DFT results

At the DFT-PBEsol level, AuAg2I3 [Cmcm] shows a ρ of 7.888 g/cm3, a mean distance to the closest neighbouring atom of 2.824 Å, an a of 4.562 Å, a b-axis length of 23.22 Å, a lattice parameter c of 6.308 Å and a mean first-shell distance at the I site of 2.923 Å.
At the DFT-r2SCAN level, the thallium selenide TlSe [#194] (started as NiAs type) shows an atomic volume of 27.5 Å³ per atom. Experiment gives TlSe (I4/mcm) a volume of 28.02 Å³/atom (diffraction).
According to r2SCAN+rVV10, a sheet of VOCl has an EA of 5.55 eV.
At the MACE-MPA-0 (machine-learned potential) level, orthorhombic SrSnO3 [Pnma] (+1% uniaxial strain along [010]) shows a strain energy per atom of 0.797 meV/atom and a uniaxial stress (tension positive) of 1.845 GPa.
According to PBE+D3(BJ), 3R-GaSe (+1% biaxial strain in the (0001) plane) has a calculated electronic band gap of 0.55 eV. Experimentally, unstrained GaSe (R3m) has a band gap of 2.0 eV.
According to B3LYP, ordered Zr0.25Hf0.75O2 [#71] has a calculated electronic band gap of 5.73 eV.
At the PBE+U level, CsRbMnHgF6 [P42/mmc] (remark: doubtful) shows a hole eff. mass (directional harmonic avg.) of 1.134 m₀.
According to DFT-PBEsol, the strontium hafnium tin oxide Sr2HfSnO6 [#123] (at 2.5 GPa) (remark: doubtful) has a hole eff. mass (directional harmonic avg.) of 1.253 m₀.
According to DFT-r2SCAN, Mo1 O12 Te3 [#83] has a heat of formation of -1.13 eV atom⁻¹.
At the PET-OMat-S (machine-learned potential) level, Al2 As5 Ga4 P1 [#8] (-1.5% biaxial strain in the (100) plane) shows a strain energy per atom of 5.070 meV/atom and a mean in-plane stress (negative in compression) of -2.372 GPa.
According to PET-MAD-S 1.6 (machine-learned potential), Pb2 Pt3 S1 Te1 [#160] (+0.75% biaxial strain in the (0001) plane) has an atomic volume of 24.0 Å³ per atom.
At the DFT-PBEsol level, the cobalt iron silicide Co3FeSi4 [#146] shows a net magnetization of 0.11 μB per atom.
At the DFT-PBE level, MnFe2 intermetallic [#69] shows a maximum first-shell Fe–neighbour separation r_max of 2.461 Å.
At the DFT-PBEsol level, HfVO4 [I-4m2] (started as I-4m2) shows an atomic volume of 12.2 Å³ per atom.
According to r2SCAN+rVV10, mitrofanovite Pt3Te4 (+3% biaxial strain in the (0001) plane, other dimensions held) has a calculated electronic band gap of 0.00 eV. In the lab, unstrained Pt3Te4 (trigonal layered mitrofanovite, R-3m) shows a band gap of 0 eV (metallic, no gap).
According to GW (G₀W₀@PBE), C4 Si3 Ti1 [#156] has a calculated Eg^dir of 1.740 eV.